Simulation summary

Crystal; Space group; System; Theory; Remark; Result; expt.
NiFe; Fd-3m; -; EAM (force field); -; total-energy difference E − E(ordered R-3m) 6.843 meV atom⁻¹; -
PbSi5C4Ge2; R3; -; mBJ; -; hole effective mass (harmonic mean over directions) 0.436 m_0; -
LiInS2; P3m1; -; DFT-PBEsol; without LO-TO splitting; highest phonon wavenumber at q = 0 (without LO–TO splitting) 421 cm^-1; LiInS2 (Pna21): highest zone-centre phonon 400 cm⁻¹ (at room temperature, by infrared reflectivity, on a single crystal)
ZrTe; P-6m2; (0001)-plane biaxial strain: +1.5%; DFT-PBE; -; lattice strain perpendicular to the (0001) planes -1.271 %; -
Sr2FePtO6; P4/mmm; -; LDA (VWN); -; calculated band gap Eg 0.0 eV; -
KLaTiNbO6; F-43m; -; vdW-DF-C09; -; density of states N(E) averaged over approximately EF ± 0.2 eV 0.208 states/eV per atom; -
wurtzite AgBr; P63mc; -; DFT (LDA); -; atomic volume 28 A^3/atom; AgBr (Fm-3m): volume 24.07 Å³/atom (diffraction)
Al2PAs; R3m; -; DFT-PBEsol; -; atomic volume 22 A^3/atom; -
SrGdMn2O6; Cmmm; -; PBE+U; -; magnetic moment 1.4 μB/atom; -
Ge3C2; R3m; -; rev-vdW-DF2; -; "lattice constant a 3.183 Å; cell parameter along the c axis 50.97 Å; ρ_calc 5.391 g/cm³; nearest-neighbor distance averaged over all atoms 1.990 Å"; -
LaAl3O6; R3; -; DFT-PBEsol; -; calculated direct gap Eg,dir 4.518 eV; -
Ag2Cu2Al3; I4mm; (001)-plane biaxial strain: +0.5%; DFT-PBEsol; -; atomic volume 14 A^3/atom; -
SnGeSSe; -; sheet, +2% in-plane biaxial strain; PET-OMAD-S (machine-learned potential); -; "total energy per atom referenced to zero strain 5.384 meV atom⁻¹; average in-plane stress σ2D (+ tensile, − compressive) 0.932 N/m"; -
Ga2NAs; Cm; (001)-plane biaxial strain: +1%; DFT-PBEsol; -; "density of states N(E) averaged over approximately EF ± 0.4 eV 0.081 states/eV per atom; total energy per atom referenced to zero strain 1.640 meV atom⁻¹; average in-plane normal stress (+ tensile, − compressive) 1.606 GPa"; -
Al2Ge2O5; P-3m1; -; DFT (LDA); doubtful: it includes the strain energy of another functional's geometry; formation enthalpy -2.1 eV atom⁻¹; -
ZnSnO3; C2/m; (100)-plane biaxial strain: +0.8%; PBE0@PBE; -; calculated direct gap Eg,dir 3.070 eV; unstrained ZnSnO3 (R-3): band gap 3.7 eV (powder, optical absorption)
InGaAl2N4; P-42m; -; DFT (LDA); -; formation enthalpy -1.1 eV atom⁻¹; -
HfSiO4; F-43m; +1% biaxial strain in the (111) plane; DFT-PBE; -; calculated band gap Eg 4.7 eV; unstrained HfSiO4 (amorphous): band gap 6.0 eV
SnGeO4; Cmmm; (001)-plane biaxial strain: -2%; DFT-PBE; -; "total energy per atom referenced to zero strain 9.150 meV atom⁻¹; average in-plane normal stress (+ tensile, − compressive) -6.459 GPa"; -
Pb3Zr2SnO9; Amm2; -; DFT-PBE; -; atomic volume 15 A^3/atom; -
Mn6AuGaC2; P4/mmm; (100)-plane biaxial strain: +1%; DFT-PBE; -; magnetic moment 1.4 μB/atom; -
LiAuSb; P4/nmm; -; DFT-r2SCAN; -; density of states N(E) averaged over approximately EF ± 0.2 eV 0.473 states/eV per atom; -
CaGa2As2; R-3m; -; DFT-r2SCAN; -; atomic volume 23 A^3/atom; -
NaOH; Pbcm; -; DFT-PBEsol; -; average electron effective mass 0.43 m_0; -